First-principles data

## sudovikovite (PtSe2)
r²SCAN+D3(BJ) results
lattice parameter along the a axis: 3.731 Å
unit-cell edge length c: 5.213 Å
measured: a = 3.728, c = 5.031 Å (diffraction)

## LaIrIn4 (Pmma, orthorhombic)
PBEsol results
mean atomic volume: 23 Å³ per atom

## CuAsO4(110) slab (I4_1md, tetragonal), film thickness 9.0 Å
PBEsol results
surface energy per unit area: 0.5 J/m²

## SrPd2InSn, (100)-oriented slab, approximately 9 Å thick, indexed in the ordered unit cell, with Si on the outermost Sn sites
r2SCAN results
vacuum work function: 3.6 eV

## RhNiCuGa(110) slab (F-43m, cubic), film thickness 8.2 Å
HSE06 results
remark: doubtful
vacuum work function: 4.9 eV

## ordered ZnS0.375Se0.375Te0.25 (P3m1, trigonal), arsenic on the tellurium site (As(Te)) (site 1 of 2), site fraction 1/6
r²SCAN+D3(BJ)-ATM results
theoretical widest band gap in the vicinity of the Fermi level: 0.641 eV
theoretical energy separation between the highest filled and lowest empty states: 0.000 eV

## hcp Ag, hafnium at a substitutional site (Hf(Ag)), site fraction 1/36
r²SCAN+SOC results
remark: doubtful: it includes the strain energy of another functional's geometry
substitution energy E_sub: 0.5 eV

## Mg3Pd12Al (P4/mmm), neutral Al-on-Mg antisite (site 2 of 2), 32-atom cell, from the pure elements
r²SCAN-L results
remark: doubtful: it includes the strain energy of another functional's geometry
formation energy: -0.5 eV